DFT results

Crystal  Space group  Case  Functional  Remark  Result  measured
HfNb₂WN₄  P6̄m2, #187  (112̄0) facet, 7.4 Å thick layer  DFT-r2SCAN  -  workfunction 4.00 eV  -
MoPt  Pmma  -  EAM (force field)  -  volume 16.0 Å3/atom  -
Mg₃PtPd  Cmcm, #63  (010) facet, 15.9 Å thick layer  DFT-HSE06  -  computed band gap Eg 0.00 eV  -
PNO  P3₂, #145  substitutional C impurity at the N site, dopant: C, 16.7%  DFT-HSE06  -  computed largest Eg near the Fermi energy 3.328 eV; computed energy of the lowest unoccupied state relative to the highest occupied state 1.957 eV; total spin magnetic moment of the cell 1 μB; maximum spin magnetic moment on a single atom 0.421 μB  -
ZrGeSiN4  I212121  neutral Li interstitial, 28-atom cell  DFT-HSE06  -  computed largest Eg near the Fermi energy 3.463 eV; computed energy of the lowest unoccupied state relative to the highest occupied state 0.000 eV  -
NiTi  P21/m  (001) surface, 13.9 Å film  DFT-r2SCAN  -  workfunction 4.00 eV  -
Sc₄Ir₃Ag  R3̄m, #166  (112̄0) facet, 9.1 Å thick layer  DFT-r2SCAN  -  DOS within ~0.2 eV of EF 0.587 states/eV per atom  -
LiYMo₃O₈  P3m1, #156  neutral O vacancy (next to 1 Li), 26-atom supercell  DFT-HSE06  -  computed largest Eg near the Fermi energy 1.726 eV; computed energy of the lowest unoccupied state relative to the highest occupied state 1.726 eV  -
digallium pentatelluride  P1̄, #2  -  HSE06+D3  -  computed band gap Eg 0.86 eV  Ga2Te5 (I4/m): smallest direct gap = 1.36 eV (film, optical absorption corrected for scattering)
Y3C  R-3m  (11-20) surface, 3.5 Å film  DFT-r2SCAN  -  mean nearest-neighbour (NN) spacing 2.576 angstrom; distance between the top and bottom atomic planes of the slab 1.835 angstrom; min. internuclear distance 2.268 angstrom  -
Rb₃Na₂AuSb₂  R3̄m, #166  -  DFT-PBEsol  -  K0 19 GPa  -
GdAu₂Si₂  I4/mmm, #139  (100) facet, 6.3 Å thick layer  DFT-HSE06  doubtful: it includes the strain energy of another functional's geometry  E_surf 1.26 J/m2  -
CaNiSb₂  P4/nmm, #129  (100) facet, 8.6 Å thick layer  DFT-r2SCAN  doubtful  DOS within ~0.2 eV of EF 0.331 states/eV per atom  -
TiTa₂Ge₂  P4/mbm, #127  (100) facet, 6.7 Å thick layer  r2SCAN+SOC  -  workfunction 4.33 eV  -
ordered K₀.₅Na₀.₅RuO₃  C2/c, #15  -  HISS  not the ground state  maximum spin magnetic moment on a single atom 0.519 μB  -
Bi2Sn3As6  Cm  Al substituting for Sn (site 1 of 3), 1 in 9  DFT-HSE06  -  DOS within ~0.4 eV of EF 0.194 states/eV per atom  -
InGa2Al2P5  I-4m2  Cd substituting for Ga, 1 in 6  DFT-PBEsol  -  computed largest Eg near the Fermi energy 1.183 eV; computed energy of the lowest unoccupied state relative to the highest occupied state 0.000 eV  -
chalcopyrite-type CuPN₂  -  substitutional Pt impurity at the P site, substituted fraction x = 1/8  DFT-r2SCAN  -  cell parameter a 4.475 angstrom; lattice constant c 7.938 angstrom; mean dopant–neighbour distance over the 4 closest atoms 2.020 angstrom; atomic volume change ΔΩ/Ω0 3.881 %  -
Pt₅Al₃  Pbam, #55  substitutional Tl impurity at the Al site (next to 2 Al and 10 Pt), substituted fraction x = 1/12  DFT-PBEsol  -  DOS within ~0.4 eV of EF 0.290 states/eV per atom  -
BaY2S3  P-3m1  (10-10) surface, 10.3 Å film  DFT-PBEsol  -  DOS within ~0.2 eV of EF 0.464 states/eV per atom  -
ordered Mg₀.₅Zn₀.₅Se  I4̄2d, #122  -  DFT-r2SCAN  -  conduction-band effective mass 0.18 mₑ  -
BaMgAu₂Ga  I4̄m2, #119  substitutional Cd impurity at the Au site, substituted fraction x = 1/10  DFT-HSE06  -  DOS within ~0.4 eV of EF 0.469 states/eV per atom  -
BaSrIn2P2  Imma  -  DFT-r2SCAN  -  K0 35 GPa  -
ordered Sc₀.₆₂₅In₀.₃₇₅N  Pmmm, #47  neutral N vacancy (site 1 of 4), 32-atom supercell  DFT-PBEsol  -  computed largest Eg near the Fermi energy 0.374 eV; computed energy of the lowest unoccupied state relative to the highest occupied state 0.000 eV  -